Simulation summary

Calculations on rock-salt NaBr in Fm-3m with revPBE+D3 yield a static dielectric constant of 5.8. Measurements on it find a static permittivity of 5.99 (NaCl structure).
With revPBE, we obtain for chalcopyrite silver thiogallate a static dielectric constant of 10.7. Measurements on it find a static permittivity of 8.37 (chalcopyrite).
Calculations on perovskite RbMnF3 in Pm-3m with B3LYP yield a static dielectric constant of 8.9. Experimentally, RbMnF3 (Pm-3m) has a static permittivity of 8 (298 K, approximate, 100 Hz to 10 MHz, bridge method).
Calculations on Cs$_{2}$W$_{3}$O$_{12}$Te in P6$_{3}$, hexagonal with revPBE yield a static dielectric constant of 22.1.
With PBEsol, we obtain for beta-gallium(II) sulfide in P6$_{3}$/mmc, hexagonal a static dielectric constant of 8.3. Measurements on it find a static permittivity of 8.63 (average over crystal directions).
Calculations on tetragonal scheelite BVO with revPBE+D3 yield a static dielectric constant of 54.5. Experiment gives BiVO4 (monoclinic scheelite) a static permittivity of 68 (ceramic, at microwave frequency).
Calculations on chalcopyrite-type zinc germanium phosphide with PBE+D3 yield a static dielectric constant of 13.5. Experimentally, it has a static permittivity of 11.48 (chalcopyrite).
With PBE, we obtain for potassium dimolybdate in P$\bar{1}$, triclinic a static dielectric constant of 12.2. Measurements on K2Mo2O7 (P-1) find a static permittivity of 9.8 (ceramic, 298 K, microwave frequency, 94.1% dense, cold sintered at 120 C).
With revPBE+D3, we obtain for columbite-type magnesium niobate a static dielectric constant of 22.9. As measured, MgNb2O6 (Pbcn) has a static permittivity of 21.7 (powder, microwave dielectric measurement).
Calculations on rock-salt europium selenide in Fm$\bar{3}$m, cubic with HSE06 yield a static dielectric constant of 13.0. Experimentally, it has a static permittivity of 9.4.
Calculations on samarium scandate in Pnma, orthorhombic with r2SCAN+D4 yield a static dielectric constant of 23.4. In the lab, SmScO3 (Pnma) shows a static permittivity of 24 (capacitance at room temperature).
With r2SCAN+U, with HSE06's ε∞, we obtain for DyFeO3 in Pnma a static dielectric constant of 23.5. Measurements on it find a static permittivity of 24.2 (along b, 2 K, LCR meter at 27 kHz).